Simulation summary

compound & space group & system & method & remark & result & expt. \\
\hline
NbN on CdZnTe2(110) & - & - & r²SCAN & - & interface energy per unit area 1.22 J m-2 & - \\
MnCs2Te2 & Ibam & - & r2SCAN+SOC & - & Mn orbital moment for magnetization along the a axis 0.032 Bohr magnetons; Mn orbital magnetic moment (spin quantization axis along b) 0.031 Bohr magnetons & - \\
RuTa2O7F & Cmmm & - & r2SCAN+SOC & - & m_orb(Ru) for M ∥ c -0.023 Bohr magnetons; Ru orbital moment for magnetization along the a axis -0.019 Bohr magnetons & - \\
W2LaRbO8 & C2/m & niobium atom occupying a tungsten lattice site (Nb_{W}), site 4h at 0 0.34 0.5, in the growth that favours it most & r2SCAN with HSE06 band edges & - & defect formation energy at mid-gap 0.42 eV & - \\
WLu2O6 & P2_12_12_1 & tungsten self-interstitial (W_{i}) & r2SCAN with HSE06 band edges & further charges may be stable; From another starting structure this defect rearranged the whole cell, so a lower form exists, its energies are upper limits, and its levels may be wrong & ZPL energy for hole capture by the +2 charge state 2.56 eV; relaxation energy E_rel (hole capture, initial charge +2) 0.89 eV; average phonon energy for hole capture in charge state +2 54 meV; free-to-bound emission peak (radiative hole capture, initial q = +2) 1.67 eV; emission bandwidth at room temperature for hole capture by a center of charge +2 0.59 eV & - \\
Mn3FePt12 & P4/mmm & - & r2SCAN+SOC & - & m_orb(Fe) for M ∥ c 0.067 Bohr magnetons; Fe orbital moment for magnetization along the a axis 0.060 Bohr magnetons & - \\
SnGeTe2 & R3m & arsenic atom occupying a germanium lattice site (As_{Ge}) & HSE06 & further charges may be stable & E(+1/-1) - E_VBM 0.19 eV; E_CBM - E(+1/-1) 0.10 eV & - \\
AlHfAu2 & P6_3/mmc & - & r²SCAN & - & electric field gradient Vzz at Au 1.16 ×10²¹ V/m²; asymmetry parameter η of the Au EFG tensor 0.00; magnitude of e²qQ/h at the Au site 15.4 MHz; highest nuclear quadrupole resonance frequency of gold 7.70 MHz; electric field gradient Vzz at Hf -11.2 ×10²¹ V/m² & - \\
CdSb & Pbca & - & revTPSS & - & V/N 29 Å³ per atom & volume = 28.46 Å³/atom (diffraction) \\
GdReH9 & P63/mmc & - & r2SCAN shifted to the HSE06 gap & - & absorption coefficient at 589 nm from direct transitions 16 per μm & - \\
TiSrO3 & P2_1/m & conduction-band electrons & HSE06+SOC & The electrons are so heavy that they may hop rather than move in bands, which the calculation assumes & Seebeck coefficient (1e+18 cm⁻³ doping, 600 K) -819 μV K⁻¹; Seebeck coefficient (1e+19 cm⁻³ doping, 600 K) -621 μV K⁻¹; Seebeck coefficient (1e+20 cm⁻³ doping, 600 K) -423 μV K⁻¹; Seebeck coefficient (1e+21 cm⁻³ doping, 600 K) -232 μV K⁻¹ & - \\
Pt8RuFe2 & C2/m & - & r2SCAN+SOC & - & MAE per unit volume 0.67 MJ/m³; E_MCA 0.23 meV per magnetic atom; μ₀H_K 2.1 T; hardness parameter κ 1.11; upper limit of the energy product 136 kJ/m³ & - \\
HgFeS4C4N4 & I-4 & - & r²SCAN & - & root-mean-square displacement of mercury along the c axis at 298 K 0.238 Å; 298 K rms displacement ⟨u_⊥c²⟩^(1/2) of mercury atoms 0.172 Å; root-mean-square displacement of iron along the c axis at 298 K 0.222 Å; 298 K rms displacement ⟨u_⊥c²⟩^(1/2) of iron atoms 0.169 Å; root-mean-square displacement of carbon along the c axis at 298 K 0.206 Å; 298 K rms displacement ⟨u_⊥c²⟩^(1/2) of carbon atoms 0.174 Å & - \\
Fe5Al8 & I-43m & neutral Fe vacancy, site 12e at 0.36 0 0, Fe-rich & r²SCAN & - & unrelaxed defect formation energy 1.82 eV & - \\
Ru3Ca2O8 & C2/m & - & r2SCAN shifted to the HSE06 gap & - & absorption coefficient at 589 nm from direct transitions 18 per μm & - \\
BaZrN2 & P4/nmm & S on N's site, site 2c at 0.25 0.25 0.68, in the growth that favours it most & r2SCAN with HSE06 band edges & further charges may be stable & defect formation energy at mid-gap 0.74 eV & - \\